crystal & symmetry & case & functional & result & measured \\
\hline
Mg2SeTe & R-3m & at 1 GPa & r2SCAN & average volume per atom 23 Å^3/atom & - \\
NbRhSn & F-43m & +1.5% uniaxial strain along [111] & r2SCAN & unit-cell edge length a 6.180 angstrom; ρ 8.852 g/cm3; average nearest-neighbor distance ⟨dNN⟩ 2.666 angstrom; minimum first-shell distance around Rh 2.663 angstrom; maximum first-shell Rh–neighbour separation r_max 2.714 angstrom; mean ε_trans -0.459 % & unstrained NbRhSn (AgAsMg type, F-43m): density = 9.06 g/cm³ (powder, X-ray density); unstrained NbRhSn (F-43m): a = 6.132 Å (diffraction) \\
RbN3 & P4/mmm & - & PET-MAD-S 1.6 (machine-learned potential) & formation enthalpy -0.2 eV/atom & RbN3 (I4/mcm): formation enthalpy = -3.766 kJ/mol, or -0.009757 eV/atom (298.15 K, National Bureau of Standards evaluation of thermochemical measurements) \\
Al4 B1 P1 Sb4 & R3m & - & PBEsol & average DOS within approximately ±0.2 eV of the Fermi level 0.029 states/eV per atom & - \\